* Hf2Nb3N5 (R-3m): DFT (PBEsol) cell volume per atom 10.8 Å³/atom
* NbWMo2S8 (Imm2, no. 44): GFN1-xTB (tight binding) DOS near EF (about ±0.4 eV) 0.307 states/eV per atom
* Ca2ScVO6 (I4/m, no. 87): DFT (PBEsol) cell volume per atom 11.3 Å³/atom
* PbV2O6 (C2/m, no. 12), +1.5% biaxial strain in the (001) plane, other dimensions held: hybrid DFT (HSE06) theoretical Eg (direct) 3.382 eV [lab value: unstrained PbV2O6 (Pnma): band gap = 2.6 eV]
* PdPtSe2S2, 2D form, +2.25% uniaxial strain along a shortest lattice vector: HSE06@PBE theoretical electronic band gap 1.96 eV
* Co2Ni2SiGe (P-6m2, no. 187): PET-OMat-S (machine-learned potential) formation energy per atom -0.30 eV atom⁻¹
* Fe (Fm-3m, no. 225): DFT (LDA) (remark: doubtful) elastic stiffness coefficient c44 277.6 GPa, free-carrier plasma energy averaged over all directions 8.774 eV, ⟨ρλ⟩ (orientational average) 2.998 10⁻¹⁶ Ω m², Poisson's ratio νH in the Hill approximation 0.260, isotropic aggregate VP 7.949 km s⁻¹, polycrystalline transverse sound velocity 4.527 km s⁻¹ [lab value: Fe (Im-3m): plasma energy = 4.1 eV, Poisson's ratio = 0.279 (polycrystal), longitudinal speed of sound = 6 km/s (298 K, isotropic average from elastic moduli); Fe (α, Im-3m): transverse speed of sound = 3.24 km/s (298 K)]
* MoS2, 2D form, -1.5% uniaxial strain along a shortest lattice vector: REBO (force field) min. optical phonon freq. at Γ (imag. as negative) 282.3 1/cm
* KLaTi2O6 (P4/mmm), started as Amm2: DFT (PBEsol) formation energy per atom -3.19 eV atom⁻¹
* Bi2FeAlO6 (R3, no. 146), +1.5% biaxial strain in the (0001) plane, other dimensions held: DFT (PBE) maximum atom-resolved spin moment 3.951 μB, energy difference ΔE with respect to the unstrained lattice 5.024 meV/atom, average in-plane normal stress (+ tensile, − compressive) 4.622 GPa
* Co2Ni6Si3Ge (P3m1, no. 156), at 15 GPa: DFT (PBE) DOS near EF (about ±0.4 eV) 0.589 states/eV per atom
* orthorhombic perovskite BaTiO3, -3% biaxial strain in the (001) plane: rigid-ion Morse (force field) (remark: doubtful) energy difference ΔE with respect to the unstrained lattice 26.73 meV/atom, average in-plane normal stress (+ tensile, − compressive) -11.62 GPa